Within WC, a (010)-oriented HfTiSe$_{4}$ surface (space group Pc, No. 7) (film thickness 19.4 Å) is found to have a calculated min. direct gap of 0.500 eV.

Within PBE+D3(BJ), an isolated sheet of TaWS$_{2}$Se$_{2}$ (space group Pm, No. 6) (1-layer) is found to have an avg. NN distance r$_{NN}$ of 2.468 Å, a vertical distance between the top and bottom atoms of 3.464 Å, a unit-cell parameter a of 3.305 Å and a unit cell dimension b of 5.720 Å.

Within GGA-PBEsol, β-beryllium oxide is found to have a calculated widest DOS gap near the Fermi level E$_{F}$ of 7.051 eV and a calculated E$_{gap}$ (HOMO-LUMO) of 7.051 eV. As measured, BeO (wurtzite, P63mc) has a band gap of 10.6 eV.

The (110) facet of stishovite (silica) (film thickness 5.9 Å) was studied in r2SCAN meta-GGA, where its γ$_{surf}$ equals 1.13 J/m2. In the lab, SiO2 (phase not stated) shows a mean surface energy of 0.287 J/m².